Gd2IrRh4B4 in Fmmm, no. 69 | PBE+U | largest spin moment on one atom: 6.950 μB
In3ScAl2N6 in P31m, no. 157, -1.6% uniaxial strain along [11-20] | AM05 | volume: 13.6 Å³/atom
K2BiSbO6 in R3, no. 146, -4.5% biaxial strain in the (10-10) plane, other dimensions held | DFT-PBE | mean distance to the nearest neighbour: 2.128 Å | shortest distance from Bi to its first shell of neighbours: 2.101 Å | longest distance from Bi to its first shell of neighbours: 2.152 Å
Sr2HfSnO6 in P4/mcc, no. 124 | r2SCAN+rVV10 (remark: doubtful) | hole mass (harmonic mean over directions): 2.268 m_e
MnTe in Fm-3m, no. 225 | DFT-PBEsol | density of states at the Fermi level: 0.745 states/eV per atom | mean Fermi velocity: 5.241 10⁵ m/s | spin polarisation near the Fermi level: -36.41 % | shear modulus (Hill average): 32.63 GPa | Young's modulus (Hill average): 81.43 GPa | elastic constant C11: 134.9 GPa; vs lab value: MnTe (F-43m): Young's modulus 34 GPa (film, nanoindentation on the)
Au2In in P63/mmc, no. 194 | SevenNet-0 (machine-learned potential) | volume: 19.7 Å³/atom
Zn2BiNbN4 in Pm, no. 6 | PBE0@PBE | computed smallest direct gap: 2.578 eV
InSe, two-dimensional structure, +1% biaxial strain in its plane | PET-OMat-S (machine-learned potential) | lowest optical phonon at the zone centre (negative if imaginary): 62.12 cm⁻¹